CoPd$_{2}$Ni$_{5}$ in R3m | MACE-MPA-0 (machine-learned potential) | formation energy: 0.1 eV per atom
AgAuCuSn in P2$_{1}$/m | DFT-r2SCAN | formation energy: 0.0 eV per atom
V$_{3}$Cu$_{2}$ in I4/mmm, point defect Pd$_{Cu}$, site fraction 1/10 | HISS | density of states within about 0.4 eV of the Fermi level: 0.491 states/eV per atom
SnSeTe in P2$_{1}$/m | DFT (LDA) | density of states within about 0.4 eV of the Fermi level: 0.310 states/eV per atom
SrPdF$_{6}$ in R-3m, (11-20) slab, film 10.9 angstroms in thickness | optB88-vdW | calculated band gap: 1.9 eV
ZrTaC$_{2}$ in Pmmn, (010) slab, film 6.8 angstroms in thickness | MACE-MPA-0 (machine-learned potential) | surface energy: 2.0 J/m²
Nb$_{8}$Ni in I4/mmm, (100) slab, film 19.1 angstroms in thickness | DFT-HSE06 (remark: doubtful: it includes the strain energy of another functional's geometry) | surface energy: 2.7 J/m²
CoCu$_{4}$, (0001) slab, ~10 Å thick ({111} of the parent cubic lattice) | MS-B86bl | density of states within about 0.2 eV of the Fermi level: 0.418 states/eV per atom | spin polarisation near the Fermi level: -23.97 % | largest spin moment on one atom: 1.768 μB
Au$_{2}$Sn$_{3}$ in P6$_{3}$/mmc, (0001) slab, film 6.6 angstroms in thickness | DFT-HSE06 | calculated band gap: 0.0 eV
FeAsO4 in P-1, neutral O vacancy (site 2 of 4), 36-atom cell | DFT-r2SCAN | mean outward shift of the defect site's first shell of neighbours: -0.184 Å | largest shift of a host atom: 0.360 Å
FeRu$_{4}$Co$_{4}$Ni in P4/m | DFT-PBEsol | volume: 12 Å³ per atom
LiYPo$_{2}$ in R-3m | PET-MAD-S 1.6 (machine-learned potential) (remark: without LO-TO splitting) | highest zone-center phonon: 186 cm⁻¹
FePt$_{2}$Ga in I4/mmm, neutral point defect Ga$_{Fe}$, 32 atoms per supercell | PBEsol+DMFT | largest lasting moment of a d shell in the paramagnet: 2.706 μB | largest instantaneous moment of a d shell: 2.858 μB
Ta$_{2}$CrRu in Fm-3m, point defect Au$_{Ru}$, site fraction 1/8 | DFT-r2SCAN | density of states within about 0.4 eV of the Fermi level: 0.422 states/eV per atom
rhombohedral trinickel diselenide in R32 | DFT-r2SCAN | lattice constant a: 5.978 Å | lattice constant c: 7.203 Å | density: 7.464 g/cm³ | mean distance to the nearest neighbour: 2.358 Å | shortest distance between two atoms: 2.358 Å; vs lab value: a = 6.028, c = 7.249 Å (single crystal, single-crystal X-ray diffraction), density = 7.2 g/cm³ (rhombohedral, pycnometer)
CsAlSe$_{2}$ in Ama2, (110) slab, film 8.3 angstroms in thickness | DFT-HSE06 | ionization energy: 5.6 eV
SrFeO6I in P312 | DFT-PBEsol (remark: not the ground state; without LO-TO splitting) | highest zone-center phonon: 678 cm⁻¹
MgYAl$_{4}$ in Immm, (100) slab, film 11.2 angstroms in thickness | MS-B86bl | work function: 3.9 eV
YTaN2 in Pnma | DFT-PBEsol | volume: 12 Å³ per atom
TaW$_{3}$S$_{7}$Te in P1, point defect Cl$_{S}$ (site 3 of 7), site fraction 1/14 | r2SCAN+rVV10 | density of states within about 0.4 eV of the Fermi level: 0.199 states/eV per atom
BaCa3Pd, (10-10) film, about 14 Å thick (on the ordered crystal's own axes), with La for the outermost Ba | DFT-HSE06 | work function: 2.9 eV
Mg$_{2}$CdHg$_{4}$Te$_{7}$ in R3m, neutral point defect V$_{Hg}$ (site 4 of 4), 42 atoms per supercell | DFT-PBEsol (remark: doubtful: it relaxed to a cell whose proportions differ from the given one's by over 8%) | calculated gap between filled and empty levels: 0.000 eV
SrZn2Al2 in I4/mmm | DFT-r2SCAN | volume: 20 Å³ per atom
LiZrRhPb in F-43m, (110) surface, 9.2 Å film | DFT-PBEsol | work function: 3.3 eV